Simulation summary

PBEsol run on ordered Sn0.3Ge0.6Si0.1 [R3m], ε_biax = +1% in the (0001) plane, all other strains zero finished: density of states N(E) averaged over approximately E_F ± 0.2 eV = 0.056 states/eV per atom, E_strain = 2.076 meV per atom, average in-plane stress (σ_xx + σ_yy)/2 (tensile > 0) = 1.408 GPa
SCAN run on Ru3LiSi2 [P6/mmm] finished: density of states N(E) averaged over approximately E_F ± 0.2 eV = 0.734 states/eV per atom, DOS spin polarization near E_F = -14.06 %, highest spin moment of any atom = 0.738 μB
PBE run on GeSi3C4 [R3m], at 15 GPa finished: density of states N(E) averaged over approximately E_F ± 0.2 eV = 0.101 states/eV per atom
GFN1-xTB (tight binding) run on ordered Sn0.125Ge0.25Si0.625 [P3m1], 4 GPa finished: density of states N(E) averaged over approximately E_F ± 0.2 eV = 0.120 states/eV per atom
PBE run on Pt3Pd3CoMn [Pmm2] finished: density of states N(E) averaged over approximately E_F ± 0.2 eV = 1.129 states/eV per atom, DOS spin polarization near E_F = -33.08 %, highest spin moment of any atom = 3.861 μB
AM05 run on InIr [Pm-3m], (001) in-plane biaxial strain of +3% finished: density of states N(E) averaged over approximately E_F ± 0.2 eV = 0.561 states/eV per atom, average v_F = 3.880 10⁵ m/s, E_strain = 4.994 meV per atom, average in-plane stress (σ_xx + σ_yy)/2 (tensile > 0) = 4.099 GPa
PBE run on HgCdSTe [P4/mmm], 1.5 GPa finished: density of states N(E) averaged over approximately E_F ± 0.2 eV = 0.290 states/eV per atom, average v_F = 7.096 10⁵ m/s
LDA run on CaMnPb [P4/nmm], on the lattice of CaMnSn finished: density of states N(E) averaged over approximately E_F ± 0.2 eV = 0.844 states/eV per atom, DOS spin polarization near E_F = -33.41 %, highest spin moment of any atom = 3.965 μB
PBE run on rock-salt HfN [Fm-3m] finished: density of states N(E) averaged over approximately E_F ± 0.2 eV = 0.311 states/eV per atom, average v_F = 10.71 10⁵ m/s, shear modulus (VRH average) = 155.9 GPa, Hill-averaged Young's modulus = 392.6 GPa, elastic stiffness constant C11 = 590.5 GPa, elastic stiffness constant C12 = 112.6 GPa; vs experimental value: shear modulus 174 GPa (rock salt), Young's modulus 420 GPa (ceramic, 298 K, 5% porosity), C11 679 GPa (rock salt), C12 119 GPa (295 K, neutron scattering)
WC run on NiPd4PtSi3 [Pm] finished: density of states N(E) averaged over approximately E_F ± 0.2 eV = 0.244 states/eV per atom
PBEsol run on Ag [Fm-3m] finished: density of states N(E) averaged over approximately E_F ± 0.2 eV = 0.263 states/eV per atom, average v_F = 14.20 10⁵ m/s, shear modulus (VRH average) = 35.03 GPa, Hill-averaged Young's modulus = 95.71 GPa, elastic stiffness constant C11 = 143.9 GPa, elastic stiffness constant C12 = 106.7 GPa; vs experimental value: shear modulus 30.3 GPa (fcc), Young's modulus 78 GPa, C11 120 GPa (fcc, single crystal, 298 K), C12 93.67 GPa (fcc, single crystal, 300 K)
LDA run on SbNiS3 [C2/m], 4.5 GPa finished: density of states N(E) averaged over approximately E_F ± 0.2 eV = 0.470 states/eV per atom
PBE run on Ru3Al4 [Cm], on the lattice of Co3Al4 finished: density of states N(E) averaged over approximately E_F ± 0.2 eV = 0.516 states/eV per atom
vdW-DF2 run on L10 PtFe, 5 GPa finished: density of states N(E) averaged over approximately E_F ± 0.2 eV = 0.627 states/eV per atom, average v_F = 5.286 10⁵ m/s, DOS spin polarization near E_F = -41.97 %, highest spin moment of any atom = 2.927 μB; vs experimental value: PtFe (P4/mmm): ordered moment 2.8 μB (for Fe, by neutron diffraction, on a bulk sample)
PBE run on CrFeB8 [P2/m], -1.5% uniaxial strain along [100] (remark: doubtful) finished: density of states N(E) averaged over approximately E_F ± 0.2 eV = 0.164 states/eV per atom
r2SCAN run on V2MoReS8, sheet, +4.5% uniaxial strain in its plane, at right angles to a shortest lattice vector, other dimensions held finished: density of states N(E) averaged over approximately E_F ± 0.2 eV = 0.299 states/eV per atom
PBEsol run on ordered IrGe0.5Si0.5 [P21/m] finished: density of states N(E) averaged over approximately E_F ± 0.2 eV = 0.509 states/eV per atom
BLYP run on double perovskite WCoSr2O6 [I4/m] (remark: doubtful) finished: density of states N(E) averaged over approximately E_F ± 0.2 eV = 0.460 states/eV per atom, DOS spin polarization near E_F = -92.69 %
r2SCAN run on Zr2AlC MAX phase [P63/mmc], -0.5% uniaxial strain along [0001] finished: density of states N(E) averaged over approximately E_F ± 0.2 eV = 0.314 states/eV per atom, E_strain = 0.290 meV per atom, axial stress under uniaxial loading (tensile positive) = -1.075 GPa
LDA run on fluorite-type NiSi2 finished: density of states N(E) averaged over approximately E_F ± 0.2 eV = 0.288 states/eV per atom, average v_F = 6.747 10⁵ m/s
PBE+D3(BJ) run on TaScP2Cl2 [P2/m] finished: density of states N(E) averaged over approximately E_F ± 0.2 eV = 0.309 states/eV per atom
PBEsol run on Ru2Gd [Fd-3m] (remark: not the ground state; doubtful: the average over energy may be far from the value at the Fermi level itself, and can even change the other way) finished: density of states N(E) averaged over approximately E_F ± 0.2 eV = 1.204 states/eV per atom
PBE+D3 run on Zn3Ag3Ge2 [Pmm2], ε_biax = +2.4% in the (001) plane, all other strains zero finished: density of states N(E) averaged over approximately E_F ± 0.2 eV = 0.350 states/eV per atom
SCAN run on TiMo [Cmmm], -1% biaxial strain in the (001) plane finished: density of states N(E) averaged over approximately E_F ± 0.2 eV = 1.196 states/eV per atom, average v_F = 4.425 10⁵ m/s
LDA run on BiCuTe2 [R-3m] finished: density of states N(E) averaged over approximately E_F ± 0.2 eV = 0.341 states/eV per atom, average v_F = 6.417 10⁵ m/s
LAK run on 1T-TaS2 [P-3m1] finished: density of states N(E) averaged over approximately E_F ± 0.2 eV = 0.447 states/eV per atom, average v_F = 5.814 10⁵ m/s
PBE run on B2 WMo [Pm-3m], -3% uniaxial strain along [111] finished: density of states N(E) averaged over approximately E_F ± 0.2 eV = 0.528 states/eV per atom, E_strain = 16.45 meV per atom, axial stress under uniaxial loading (tensile positive) = -11.37 GPa
PBEsol run on Ca2In3As3 [P4mm], +1% uniaxial strain along [110], other dimensions held finished: density of states N(E) averaged over approximately E_F ± 0.2 eV = 0.287 states/eV per atom, E_strain = 0.570 meV per atom, axial stress under uniaxial loading (tensile positive) = 0.773 GPa
rVV10 run on Pb2Ge2Se3Te3 [Cm], (001) in-plane biaxial strain of +3% finished: density of states N(E) averaged over approximately E_F ± 0.2 eV = 0.602 states/eV per atom, E_strain = 5.107 meV per atom, average in-plane stress (σ_xx + σ_yy)/2 (tensile > 0) = 0.886 GPa
PBEsol run on MnGe [P213], +1.5% biaxial strain in the (001) plane finished: density of states N(E) averaged over approximately E_F ± 0.2 eV = 0.568 states/eV per atom, DOS spin polarization near E_F = -5.00 %, highest spin moment of any atom = 2.068 μB, E_strain = 4.777 meV per atom, average in-plane stress (σ_xx + σ_yy)/2 (tensile > 0) = 4.362 GPa; vs experimental value: unstrained MnGe (B20 cubic, P213): ordered moment 1.83 μB (for Mn, 10 K, neutron powder diffraction)
PBEsol run on ErNbO4 [I-4m2], +4.5% biaxial strain in the (001) plane (remark: doubtful) finished: density of states N(E) averaged over approximately E_F ± 0.2 eV = 1.054 states/eV per atom
PBE run on Fe2RuPd [P4/mmm], on the lattice of Fe2CoPd finished: density of states N(E) averaged over approximately E_F ± 0.2 eV = 1.246 states/eV per atom, average v_F = 2.639 10⁵ m/s, DOS spin polarization near E_F = -18.45 %, highest spin moment of any atom = 2.403 μB